Calculated properties

At the DFT (LDA) level, rock-salt calcium selenide (space group Fm-3m, No. 225) shows a shear modulus (Hill average) of 37.88 GPa, a Young's modulus (Hill average) of 93.19 GPa, an elastic constant C11 of 133.5 GPa, an elastic constant C12 of 19.59 GPa and an elastic constant C44 of 28.66 GPa. According to DFT-PBEsol, NbCo2Cu (space group P4/mmm) has a density of 9.329 g/cm³, a mean distance to the nearest neighbour of 2.510 Å, a lattice constant a of 3.030 Å, a lattice constant c of 5.318 Å and a mean distance from the Cu site to its 8 nearest neighbours of 2.498 Å. According to DFT-PBEsol, tetragonal Ti2RuAl (space group P4/mmm, No. 123) has an elastic Debye temperature of 399.2 K. According to DFT-PBEsol, rock-salt hafnium carbide (+2% biaxial strain in the (001) plane, other dimensions held) has a resistivity times mean free path, ρλ (along c) of 28.88 10⁻¹⁶ Ω m², an energy relative to the unstrained cell of 18.27 meV/atom and a mean in-plane stress, positive in tension of 11.36 GPa. At the EAM (force field) level, D022 tantalum trialuminide (space group I4/mmm, No. 139) shows a volume of 17 Å³ per atom. In the lab, it shows a volume of 15.75 Å³/atom (293 K, diffraction). At the DFT-PBEsol level, 2H-silicon carbide (at 3 GPa) shows a lowest optical phonon at the zone centre (negative if imaginary) of 251.4 cm⁻¹, a mean lattice thermal conductivity at 300 K of 548.1 W/(m K), a lattice thermal conductivity across the c axis at 300 K of 574.1 W/(m K), a lattice thermal conductivity along the c axis at 300 K of 496.3 W/(m K) and a mean lattice thermal conductivity at 300 K with a single isotope of each element of 624.8 W/(m K). As measured, SiC (6H, P63mc) has a thermal conductivity of 4.9 W/(cm K) (293 K, doping 1e17 cm-3). As measured, SiC (6H, P63mc) at ambient pressure has a thermal conductivity of 273 W/(m K) (single crystal, along c, 300 K, semi-insulating). As measured, SiC (α, P63mc) at ambient pressure has a thermal conductivity of 490 W/(m K) (in the basal plane). According to DFT-r2SCAN, rhombohedral ZrTaGe2 (space group R-3m, No. 166) has a lowest optical phonon at the zone centre (negative if imaginary) of 123.6 cm⁻¹. At the DFT-PBEsol level, hexagonal CaZn5 (space group P6/mmm, No. 191) (on the lattice of YZn5) shows a density of states within about 0.2 eV of the Fermi level of 0.338 states/eV per atom.